DD-r2SCANH gives SNF [P-421c] (at 2 GPa) a calculated smallest direct gap of 6.683 eV. DFT (r2SCAN) predicts that ZnS [P3m1, #156] (under biaxial strain of -1% in the (101̄0) plane) has a calculated smallest direct gap of 2.769 eV. In experiments on unstrained ZnS (β, F-43m), the band gap is 3.6 eV (0 K). r2SCANh gives SiSn [P63mc] (+2% biaxial strain in the (0001) plane) a calculated smallest direct gap of 0.650 eV, an energy relative to the unstrained cell of 10.19 meV/atom and a mean in-plane stress, positive in tension of 2.922 GPa. DD-PBE0 predicts that wurtzite InP [P63mc] (+4.5% shear strain between [11-20] and [0001]) has a calculated smallest direct gap of 1.143 eV. In experiments on InP (P63mc), the band gap is 1.42 eV (nanostructure, 300 K, photoluminescence). hybrid DFT (HSE06) gives MgAl₂O₄ spinel (-1% uniaxial strain parallel to [110]) a calculated smallest direct gap of 7.203 eV. WC gives CaI₂ [P4₂/mnm, #136] a calculated smallest direct gap of 3.227 eV. SCAN0 predicts that scheelite SrWO₄ [I4₁/a, #88] (-0.8% uniaxial strain parallel to [110]) has a calculated smallest direct gap of 7.100 eV. hybrid DFT (HSE06) predicts that K₂MgI₄ [I4/mmm, #139] has a calculated smallest direct gap of 3.796 eV.